Calculated properties

* orthorhombic LiInSe₂, (0 1 0) slab, 17.1 Å thick film: PBE0@PBE computed band gap Eg 3.26 eV; vs observed: bulk LiInSe2 (Pna21): band gap 2.86 eV
* GeC3 (P-4m2): GFN1-xTB (tight binding) computed band gap Eg 3.23 eV
* HfSn₂TeS₄Se, isolated sheet: DFT (PBE) computed band gap Eg 0.00 eV
* orthorhombic MoSSe (Pnma), isolated sheet, N = 4 layers: HSE06@PBE computed band gap Eg 1.49 eV; vs observed: MoSSe (P3m1): optical gap 1.78 eV (film, 1 layer, 0 K, photoluminescence of the neutral exciton)
* monoclinic GeS₂O₆ (P2₁/c): DFT (r2SCAN) computed band gap Eg 3.97 eV
* monoclinic SnSi₂O₆ (C2): PBE+D3(BJ) computed band gap Eg 3.39 eV
* Cd2AsI (R3m), (11-20) surface, 4.5 Å film: DFT (PBEsol) computed band gap Eg 2.12 eV
* monoclinic Sn₂GeSe₆ (C2/m), isolated sheet, number of layers: 1: hybrid DFT (HSE06) computed band gap Eg 1.00 eV
* InGaAlAs₃, (101̄0)-oriented film, ~7 Å thick, indexed on the ordered crystal's axes: HSE03 computed band gap Eg 1.44 eV
* alpha-SnS (Pnma), (0 1 0) slab, 8.0 Å thick film: hybrid DFT (HSE06) computed band gap Eg 1.61 eV; vs observed: bulk SnS (orthorhombic (GeS-type, Pnma)): band gap 1.16 eV (single crystal, 20 K, x-polarised optical absorption)
* In3Al3P5As (P1): DFT (LDA) computed band gap Eg 1.19 eV
* trigonal Cs₃Sb₂Br₉ (P3̄m1): hybrid DFT (HSE06) computed band gap Eg 2.59 eV; vs observed: optical gap 2.66 eV (powder, exciton absorption peak)
* Ge5STe4 (Cm), (010) surface, 8.2 Å film: DFT (LDA) computed band gap Eg 0.65 eV
* monoclinic ZrTaSnS₆ (Cm), isolated sheet, number of layers: 1: PBE+D3(BJ) computed band gap Eg 0.00 eV
* tetragonal ZrS (P4/nmm), (0 0 1) slab, 16.1 Å thick film: DFT (LDA) computed band gap Eg 0.00 eV; vs observed: bulk ZrS (NaCl type, Fm-3m): band gap 0 eV (a metal, no gap)
* 4H-ZnS, (112̄0) slab, 7.7 Å thick film: HSE06@PBE computed band gap Eg 3.69 eV; vs observed: bulk ZnS (4H, P63mc): band gap 3.85 eV